Simulation summary

RbLiCd3O4 in Cm was studied in HSE06 hybrid DFT, where its calculated energy gap equals 2.12 eV. the Pd2AuGa2(100) surface in P4/mbm (thickness t = 7.1 Å) was studied in HSE03+SOC, where its calculated energy gap equals 0.00 eV. Within HSE06 hybrid DFT, TeSeO4 in Ima2 is found to have a calculated energy gap of 4.27 eV. zircon-type ScAsO4 in I4_1/amd was studied in HSE06 hybrid DFT, where its calculated energy gap equals 5.97 eV. Within HSE06 hybrid DFT, a (010) film of Li2PbO3 (thickness ≈ 14 Å, Cr substituted for the outermost Pb) is found to have a calculated energy gap of 2.31 eV. Within DFT (PBEsol), Ni2SnAs in Pmmn is found to have a calculated energy gap of 0.00 eV. A sheet of Hf3S4Se2 in P31m (4-layer slab) was studied in rev-vdW-DF2, where its calculated energy gap equals 0.84 eV. Within HSE06 hybrid DFT, the Ta2C(10-10) surface in P-31m (thickness t = 10.9 Å) is found to have a calculated energy gap of 0.00 eV. Experiment gives bulk Ta2C (hexagonal L'3 type, P63/mmc) a band gap of 0 eV (a metal, no gap). the NiCu2Al3(110) surface in P4/mmm (thickness t = 10.4 Å) was studied in HSE03, where its calculated energy gap equals 0.00 eV. Na4AlGaF10 in C2/m was studied in HSE06 hybrid DFT, where its calculated energy gap equals 8.09 eV. Within HSE06 hybrid DFT, Ti4GaAlN2 in P-6m2 is found to have a calculated energy gap of 0.00 eV. Within MN15, La4Cs4SeS3Te4 in R3m is found to have a calculated energy gap of 3.19 eV. the V5Sn(100) surface in Cmmm (thickness t = 4.3 Å) was studied in HSE06 hybrid DFT, where its calculated energy gap equals 0.00 eV. the MnTiF6(001) surface in Fm-3m (thickness t = 7.9 Å) was studied in HISS, where its calculated energy gap equals 5.22 eV. Within HSE06 hybrid DFT, CoRh2Se2S2 in Imma is found to have a calculated energy gap of 0.00 eV. Within PBEsol+DMFT, a sheet of RhTeBr in P2_1/m (1 ML) is found to have a calculated energy gap of 0.64 eV. the Ag2CuAl2(10-11) surface in R-3m (thickness t = 7.4 Å) was studied in HISS, where its calculated energy gap equals 0.00 eV. the Fe2Co3Ni4(100) surface in C2/m (thickness t = 10.0 Å) was studied in r2SCAN meta-GGA, where its calculated energy gap equals 0.00 eV. Within HSE12, a (110) film of CaPdBi (thickness ≈ 7 Å, La substituted for the outermost Ca) is found to have a calculated energy gap of 0.00 eV. HfTiS2Se2 in P2/m was studied in vdW-DF2 (remark: doubtful: the gap is so narrow that the bands may be crossed or inverted), where its calculated energy gap equals 0.08 eV. Within DFT (PBEsol), SrCaMo2O8 in I-4 is found to have a calculated energy gap of 3.55 eV. Within HSE06 hybrid DFT, Ta2WMo2 in Fmm2 is found to have a calculated energy gap of 0.00 eV. Within DFT-LDA, AgP2BiSe6 in R-3 is found to have a calculated energy gap of 1.18 eV. Measurements on AgP2BiSe6 (R-3) find a band gap of 1.44 eV (single crystal, optical transmission). Within HSEsol+SOC, the Au2AgIn(100) surface in I-4m2 (thickness t = 4.1 Å) is found to have a calculated energy gap of 0.00 eV.